Calculated properties

Ag8P2Sb (space group C2/m, monoclinic) / r2SCAN / average distance from the Ag site to its 2 nearest neighbors 2.622 angstrom
MnO6RuSr2 (space group P4/mbm, tetragonal) / mBEEF (remark: doubtful: it includes the strain energy of another functional's geometry) / formation enthalpy -2.32 eV per atom
FeMn3Ni4 (space group P4/mmm, tetragonal) / rVV10 / elastic constant C13 155.2 GPa / elastic constant C33 194.2 GPa / elastic constant C44 110.2 GPa / largest on-site spin moment 3.470 μB / magnetocrystalline anisotropy per atom (positive favours an easy axis over an easy plane) -0.039 meV per atom / magnetocrystalline anisotropy energy per unit volume (positive values favor an easy axis) -0.507 MJ/m³
Ba6MoO12W (space group R-3, rhombohedral), +2% biaxial strain in the (10-10) plane / PBEsol (remark: doubtful) / average electron effective mass 1.62 mₑ
Al4N3P (space group Cm) / PBEsol (remark: without LO-TO splitting) / maximum zone-center phonon frequency (no LO-TO splitting) 642 1/cm
LaNi2S4 (space group I41/a, tetragonal), spins ferromagnetic / TASK / net magnetic moment μ 0.14 μB per atom
C4H6N4O3S2 (space group P-1, triclinic), -0.5% biaxial strain in the (100) plane / rVV10 (remark: doubtful) / direction-averaged hole mass m_h (harmonic mean) 5.454 mₑ
Li2S6Sc2Si (space group Cc, monoclinic) / r2SCAN / VRH shear modulus G 14.67 GPa / E_VRH 38.12 GPa / Poisson's ratio (Voigt–Reuss–Hill average) 0.299 / longitudinal wave velocity of the polycrystalline aggregate 4.765 km/s / speed of sound (shear waves, polycrystal) 2.549 km/s
CaLaCo2Si4 (space group Amm2) / r2SCAN+rVV10 / volume per atom 17.2 Å³/atom
L12 Fe3Ga (space group Pm-3m, cubic) / r2SCAN / lattice parameter a 3.641 angstrom / mass density 8.162 g cm⁻³ / mean distance to the closest neighbouring atom 2.575 angstrom / shortest bond length from Fe to its first coordination sphere 2.575 angstrom / longest Fe–neighbour distance in the first coordination sphere 2.575 angstrom [experiment: a = 3.701 Å (diffraction)]
Ba2CuPtSb2 (space group P-6m2, hexagonal) / PBEsol / bulk modulus K 58 GPa
Fe6Ge6Mn (space group Immm, orthorhombic) / PBEsol / net magnetic moment μ 0.95 μB per atom
α-F2Kr, at 2 GPa / r2SCAN+D3(BJ) / average electron effective mass 0.97 mₑ
Cd3ZnSTe3 (space group R3m) / PET-OMat-S (machine-learned potential) / formation enthalpy -0.48 eV per atom
CaSO (space group Imm2) / HSE06 / volume per atom 18.3 Å³/atom
SrBa2YTe4 (space group P2/m) / BEEF-vdW / volume per atom 38.6 Å³/atom
In4IrZr5 (space group P4/mmm, tetragonal) / r2SCAN / volume per atom 21.1 Å³/atom
C2H5N7O4 (space group P21/c), at 1 GPa / HSE06+D3(BJ) (remark: doubtful: the cell isn't fully relaxed) / calculated bandgap 3.40 eV
RhCuAl4 (space group C2/m) / PBEsol / formation enthalpy -0.41 eV per atom
MgPb4SSe4 (space group I4/m, tetragonal) / GLLB-SC / average electron effective mass 0.24 mₑ
Ba2Al3GaSe8 (space group Pm) / HSE06 / volume per atom 29.3 Å³/atom
F5FrMnRb (space group Pmmm, orthorhombic) / AK13 / net magnetic moment μ 0.00 μB per atom
Li3BiO4 (space group P2/c) / SOGGA11 (remark: doubtful: it includes the strain energy of another functional's geometry) / formation enthalpy -1.34 eV per atom
BaTa4C6 (space group P4/mmm) / PBEsol / formation enthalpy 0.57 eV per atom